First-principles data

PBE run on Cs2LiInCl6 (space group R-3m) finished: formation enthalpy = -1.7 eV atom⁻¹
r2SCAN+D3(BJ) run on Al3AsNP (space group P3m1, no. 156), [0001] axis strained uniaxially by +1.5% finished: computed bandgap = 0.0 eV
PET-OMat-S (machine-learned potential) run on Cd4GaNi5 (space group P4/m, no. 83) finished: bulk modulus B = 113 GPa
PBE run on Ca2O6SnTi (space group P4/mmm, no. 123) (remark: doubtful) finished: average electron effective mass = 0.67 mₑ
GFN1-xTB (tight binding) run on tsumoite (bismuth monotelluride) finished: mean atomic volume = 31 A^3/atom; vs experiment: volume 33.94 Å³/atom (diffraction)
r2SCAN run on PtSe3TeZr, 2D form (remark: doubtful) finished: workfunction = 4.6 eV
PBE run on AlGaP2 (space group P-4m2, no. 115) finished: GH = 49.02 GPa, VRH Young's modulus = 122.0 GPa, elastic tensor component C11 = 153.9 GPa, elastic tensor component C12 = 28.25 GPa, elastic tensor component C13 = 56.64 GPa
r2SCAN run on Ge2Ni3Zn3 (space group Pmm2, no. 25), [001]–[010] shear strain: +3.38% finished: density of states within about 0.2 eV of the Fermi energy = 0.372 states/eV per atom, strain energy = 2.129 meV per atom, shear stress = 1.583 GPa
PET-OMat-S (machine-learned potential) run on C4CrNbTi6 (space group P-6m2, no. 187) finished: GH = 58.57 GPa, VRH Young's modulus = 158.8 GPa, elastic tensor component C11 = 310.4 GPa, elastic tensor component C12 = 154.9 GPa, elastic tensor component C13 = 110.2 GPa, elastic tensor component C33 = 289.8 GPa
PBE run on Ag2Cu3NiSn2 (space group Pm, no. 6), (001) plane strained biaxially by -3.6%, remaining dimensions unchanged finished: mean nearest-neighbor separation = 2.608 Å, d_min(Cu–first shell) = 2.543 Å, d_max from Cu to its first coordination shell = 3.122 Å
r2SCAN+rVV10 run on AlIn2N4Sc (space group Cm, no. 8), [100] axis strained uniaxially by -1% finished: directionally averaged hole effective mass (harmonic mean) = 1.270 mₑ, strain energy = 0.816 meV per atom, σ_uniaxial (tensile > 0) = -1.770 GPa
PBE+D3(BJ) run on Ba2H3NO6 (space group P-62m, no. 189), [0001] axis strained uniaxially by +2% finished: mean atomic volume = 14 A^3/atom; vs experiment: unstrained Ba2H3NO6 (P-62m): volume 13.09 Å³/atom (150 K, diffraction)